Computed values

* gamma(H)-MoBi2O6: revPBE (remark: it relaxed far from the starting structure) electronic contribution to the dielectric constant 4.29
* B2 AgMg: vdW-DF3-opt2 atomic volume 18.0 Å^3/atom [experiment: volume 18.16 Å³/atom (diffraction)]
* scheelite-type barium molybdate: B3LYP stiffness matrix element C33 79.8 GPa, stiffness matrix element C44 26.5 GPa, stiffness matrix element C66 29.2 GPa
* L12 Pt3Sc (Pm-3m): DFT-PBE lattice constant a 4.005 Å [experiment: a = 3.954 Å (diffraction)]
* PtGd (Pnma): DFT-PBEsol Gd spin moment 6.94 μB
* half-Heusler BiPdGd: vdW-DF-cx Gd spin moment 6.95 μB
* dimolybdenum nitride (Mo2N) (I4_1/amd): vdW-DF3-opt2 atomic volume 11.9 Å^3/atom [experiment: volume 11.76 Å³/atom (diffraction)]
* SnP2S6 (R3): hybrid DFT (HSE06) computed direct band gap 2.53 eV
* NaNO2 (Imm2): revPBE G (polycrystalline average) 9.78 GPa, polycrystalline Young's modulus E 25.0 GPa, Poisson's ratio (polycrystalline average) 0.277, stiffness matrix element C11 22.5 GPa, stiffness matrix element C12 9.1 GPa, stiffness matrix element C13 11.0 GPa
* EuB6 (Pm-3m): DFT-PBE atomic volume 10.2 Å^3/atom [experiment: volume 10.51 Å³/atom (diffraction)]
* rock-salt SrS (Fm-3m): HSE06+D3 (remark: without LO-TO splitting) ω_max(Γ) 199 1/cm [experiment: zone-centre TO phonon 194 cm⁻¹ (NaCl type)]
* Ba2SmInTe5 (Cmc21): DFT-PBE atomic volume 37.7 Å^3/atom [experiment: volume 35.76 Å³/atom (153 K, diffraction)]